First-principles data

1. HgZn<sub>2</sub>Se<sub>3</sub> (Cc, monoclinic): DFT (r2SCAN) average volume per atom 25 Å^3/atom
2. V<sub>25</sub>O<sub>32</sub> (P1, triclinic): r²SCAN+U average volume per atom 10 Å^3/atom
3. Ni2Nb8O15 (C2/c): DFT (r2SCAN) average volume per atom 11 Å^3/atom
4. Ti6Ga2C (P-3m1): DFT (r2SCAN) average volume per atom 15 Å^3/atom
5. Cs<sub>4</sub>Ni<sub>3</sub>F<sub>10</sub> (Cmce, orthorhombic): r²SCAN+U average volume per atom 18 Å^3/atom; vs measured: volume 18.05 Å³/atom (293 K, diffraction)
6. MnAlB<sub>4</sub> (P6/mmm, hexagonal): DFT (r2SCAN) average volume per atom 8 Å^3/atom
7. AgCuGa<sub>2</sub>Te<sub>2</sub>Se<sub>2</sub> (C2, monoclinic): r²SCAN+rVV10 average volume per atom 26 Å^3/atom
8. TiSn9O20 (C2/m): DFT (r2SCAN) average volume per atom 12 Å^3/atom